## CuGaSiSe4 (Aem2)
r2SCAN results
energy relative to the I-4 ordering: 42.10 meV/atom

## stannite-type Cu$_2$S$_4$SiZn
r2SCAN results
average electron effective mass: 0.24 m₀

## B$_2$CaO$_4$ (Cccm)
r2SCAN results
calculated minimum direct band gap: 6.105 eV

## Mo$_3$Ru$_4$Ti (I4/mmm)
PBEsol results
mean atomic volume: 14.4 Å^3/atom

## InPSeZn (R3m)
r2SCAN results
K$_0$: 66 GPa

## C$_{10}$H$_{22}$MnN$_4$O$_{16}$P$_4$ (P-1), P = 2.5 GPa
r2SCAN+rVV10+SOC results
maximum site-projected spin moment: 4.567 μ_B
highest atom-resolved orbital moment m$_L$ in absolute value: 0.001 μ_B

## NaCl-type GaTe, -0.5% [110] uniaxial strain
LDA results
electronic density of states near the Fermi level (within about 0.2 eV): 0.379 states/eV per atom
average electron speed at the Fermi level: 11.99 10⁵ m/s
strain-induced change in total energy: 0.101 meV/atom
σ (uniaxial, tension positive): -0.301 GPa

## H4FeO2Cl2 (C2/m), -1.5% uniaxial strain along [001]
vdW-DF-cx results
magnetization M: 0.44 μB/atom
experiment: unstrained H4FeO2Cl2 (C2/m): saturation moment per atom 0.4722 μB (in a saturating field, 4 K, static-field magnetization)

## KInF3 (R3)
PET-MAD-S 1.6+D3(BJ) (machine-learned potential) results
C$_{44}$: 9.83 GPa
Voigt-Reuss-Hill Poisson ratio ν$_{VRH}$: 0.370
longitudinal wave velocity of the polycrystalline aggregate: 3.392 km s⁻¹
S-wave velocity of the polycrystalline material: 1.541 km s⁻¹
Debye temperature from elastic constants: 194.5 K

## CaMoS$_4$ (I4$_1$/a)
rMS-RPBEl results
average electron effective mass: 0.85 m₀

## Br$_3$CsSn (P4/mbm)
M06-2X results
calculated minimum direct band gap: 3.399 eV

## Co$_2$HfNiO$_6$ (R3), biaxial ε$_∥$ = +0.8%, (0001) plane
PBEsol+U results
remark: doubtful: the run may have ended in a false, metastable or unconverged electronic or spin state
maximum site-projected spin moment: 2.890 μ_B

## IrMg$_2$O$_6$Zn (R3), strained +1.5% in shear between [11-20] and [0001]
r2SCAN results
mean nearest-neighbour distance: 1.963 Å
shortest Ir–neighbor distance in the first coordination shell: 1.929 Å
first-shell Ir bond distance (max.): 1.971 Å

## CoMnNi$_6$Pt$_6$ (Cm)
r2SCAN results
magnetization M: 0.86 μB/atom

## CHf$_2$N$_3$V$_2$ (Cmmm)
LDA results
remark: doubtful: it includes the strain energy of another functional's geometry
enthalpy of formation: -1.69 eV/atom

## AgFRaS (P4/nmm)
HSEsol results
calculated minimum direct band gap: 2.143 eV
hole effective mass m$_h$* harmonically averaged over directions: 0.765 m₀

## Ni$_3$SbSn$_2$ (P4/mmm)
r2SCAN results
remark: doubtful
electronic density of states near the Fermi level (within about 0.2 eV): 0.393 states/eV per atom

## In$_2$NiYb (Cmcm), -1% [010] uniaxial strain
HSE06 results
calculated VBM–CBM gap: 0.00 eV

## AlAs$_2$Ga$_2$N (Imm2)
PBEsol results
mean atomic volume: 18.0 Å^3/atom

## cubic ZrCuF6 (Fm-3m)
PBEsol+SOC results
maximum site-projected spin moment: 0.772 μ_B
highest atom-resolved orbital moment m$_L$ in absolute value: 0.120 μ_B

## Fe$_3$GeZn$_2$ (R-3m), 120° magnetic order
LDA results
calculated VBM–CBM gap: 0.00 eV

## HCl (I4mm), at 1.5 GPa
RPA@r2SCAN results
enthalpy relative to the Pnma phase: 11.24 meV/atom

## BrFN$_2$Sr$_4$ (R-3m)
PET-MAD-S 1.6 (machine-learned potential) results
G$_H$: 29.66 GPa
E$_{VRH}$: 74.34 GPa
C$_{11}$: 106.0 GPa
C$_{12}$: 29.44 GPa
C$_{13}$: 28.02 GPa
C$_{33}$: 74.78 GPa

## BGa$_2$N$_3$ (Imm2), P = 2.5 GPa
PBEsol results
mean atomic volume: 9.2 Å^3/atom